HSE06 hybrid DFT gives Hg substituting for Cd in CdZnSi2P4 (I-4) (1 in 5) a calculated max. energy gap near EF of 2.136 eV and a calculated energy gap between occupied and unoccupied states of 2.136 eV.
HSE06 hybrid DFT predicts that a neutral aluminum monovacancy (V_Al) (next to 2 As and 2 Sb) in monoclinic AlIn2AsSb2 (Pm) (24-atom cell) has a calculated max. energy gap near EF of 0.341 eV and a calculated energy gap between occupied and unoccupied states of 0.000 eV.
HISS gives a neutral F vacancy (site 1 of 3) in a sheet of In3SeF7 (33-atom cell) a calculated max. energy gap near EF of 4.294 eV and a maximum local spin moment of 0.052 Bohr magnetons.
DD-RSH-CAM gives Se substituting for S (site 3 of 4) in LiMoS2 (P-1) (1 in 24) a calculated max. energy gap near EF of 1.599 eV and a calculated energy gap between occupied and unoccupied states of 1.599 eV.
mBEEF predicts that a neutral sodium monovacancy (V_Na) in trigonal ThNa2F6 (P-31m) (27-atom cell) has a calculated max. energy gap near EF of 7.224 eV and a calculated energy gap between occupied and unoccupied states of 0.000 eV.
r2SCANh predicts that a tellurium-for-zinc substitution (Te_Zn) (site 2 of 3) in tetragonal trizinc diphosphide (1 in 24) has a calculated max. energy gap near EF of 0.949 eV and a calculated energy gap between occupied and unoccupied states of 0.949 eV. Experimentally, undoped Zn3P2 (P42/nmc) has a band gap of 1.5 eV.
GW (G₀W₀@PBE) predicts that trigonal Al3GaIn2As6 (P31m) has a calculated max. energy gap near EF of 1.376 eV and a calculated energy gap between occupied and unoccupied states of 1.376 eV.
HISS gives a sulfur-for-phosphorus substitution (S_P) (site 2 of 2) in triclinic CsP2H3O6 (P-1) (1 in 4) (remark: doubtful) a calculated max. energy gap near EF of 3.131 eV.
r2SCAN meta-GGA predicts that KScTl2I6 (R3) has a calculated max. energy gap near EF of 2.613 eV and a calculated energy gap between occupied and unoccupied states of 2.613 eV.
DFT-LDA gives rhombohedral CaGeTe2 (R-3m) a calculated max. energy gap near EF of 1.480 eV and a calculated energy gap between occupied and unoccupied states of 1.480 eV.
PBEsol+D3(BJ) gives an arsenic-for-selenium substitution (As_Se) in monoclinic Sb6S2Se2Te5 (C2/m) (25% As) a calculated max. energy gap near EF of 0.302 eV and a calculated energy gap between occupied and unoccupied states of 0.000 eV.
M11 gives CsAgTeS3 (P21/c) a calculated max. energy gap near EF of 7.602 eV and a calculated energy gap between occupied and unoccupied states of 7.602 eV. As measured, CsAgTeS3 (β-KAgTeS3 type) has a band gap of 2.4 eV.
HSE06 hybrid DFT predicts that a chlorine-for-oxygen substitution (Cl_O) (site 5 of 5) in triclinic BiSrAsO5 (P-1) (1 in 30) (remark: doubtful) has a calculated max. energy gap near EF of 1.953 eV.
DD-r2SCANH predicts that monoclinic ordered Ba0.25Sr0.5Ca0.25Te (P2/m) has a calculated max. energy gap near EF of 2.886 eV and a calculated energy gap between occupied and unoccupied states of 2.886 eV.
GW (G₀W₀@r2SCAN) predicts that a tantalum-for-niobium substitution (Ta_Nb) in foordite tin niobate (1 in 8) has a calculated max. energy gap near EF of 3.275 eV and a calculated energy gap between occupied and unoccupied states of 3.275 eV. As measured, undoped SnNb2O6 (C2/c) has a band gap of 2.4 eV.
HSE06 hybrid DFT gives a neutral aluminum monovacancy (V_Al) (next to 4 As) in hexagonal Al3As2Sb (P63mc) (48-atom cell) (remark: doubtful: the moment doesn't fit the electron count, so bands are partly filled on this k-mesh) a calculated max. energy gap near EF of 0.650 eV, a calculated energy gap between occupied and unoccupied states of 0.000 eV, a total spin moment per cell of 2 Bohr magnetons and a maximum local spin moment of 0.249 Bohr magnetons.
HSE06 hybrid DFT predicts that an iodine-for-bromine substitution (I_Br) (site 2 of 2) in monoclinic Ca4PAsBr2 (P2/m) (1 in 8) has a calculated max. energy gap near EF of 2.246 eV and a calculated energy gap between occupied and unoccupied states of 2.246 eV.
r2SCAN meta-GGA predicts that a sulfur-for-oxygen substitution (S_O) in ilmenite-type lithium metaniobate (1 in 24) has a calculated max. energy gap near EF of 3.211 eV and a calculated energy gap between occupied and unoccupied states of 3.211 eV. Measurements on undoped LiNbO3 (R3c) find an optical gap of 3.9 eV (single crystal).
DFT (PBEsol) gives a neutral P vacancy (site 1 of 4) in In2GaBP4 (Pm) (32-atom cell) (remark: doubtful: this method may have relaxed the cell to another structure than the given one) a calculated max. energy gap near EF of 0.340 eV.
PBEsol0 gives a lutetium-for-titanium substitution (Lu_Ti) in ilmenite magnesium titanium trioxide (1 in 8) a calculated max. energy gap near EF of 4.839 eV, a calculated energy gap between occupied and unoccupied states of 0.000 eV, a total spin moment per cell of 1 Bohr magnetons and a maximum local spin moment of 0.142 Bohr magnetons. Experimentally, undoped MgTiO3 (R-3) has a band gap of 3.7 eV (298 K).
r2SCAN meta-GGA gives monoclinic ordered Cd0.125Hg0.5Zn0.375Te (Cm) a calculated max. energy gap near EF of 0.228 eV and a calculated energy gap between occupied and unoccupied states of 0.228 eV.
HSE06 hybrid DFT predicts that a cadmium-for-zinc substitution (Cd_Zn) in rhombohedral Zn2RbBO3Cl2 (R32) (7.14% Cd) has a calculated max. energy gap near EF of 5.370 eV and a calculated energy gap between occupied and unoccupied states of 5.370 eV. When undoped Zn2RbBO3Cl2 (R32) is measured, the optical gap is 6.25 eV (UV absorption edge).
r2SCAN0 predicts that MgCd7Se3Te5 (Cm) has a calculated max. energy gap near EF of 2.420 eV and a calculated energy gap between occupied and unoccupied states of 2.420 eV.
DFT (PBEsol) predicts that a cobalt-for-gallium substitution (Co_Ga) in zinc-blende gallium mononitride (1 in 16) has a calculated max. energy gap near EF of 0.952 eV and a calculated energy gap between occupied and unoccupied states of 0.000 eV. Experiment gives undoped GaN (zincblende, F-43m) a band gap of 3.3 eV (low temperature).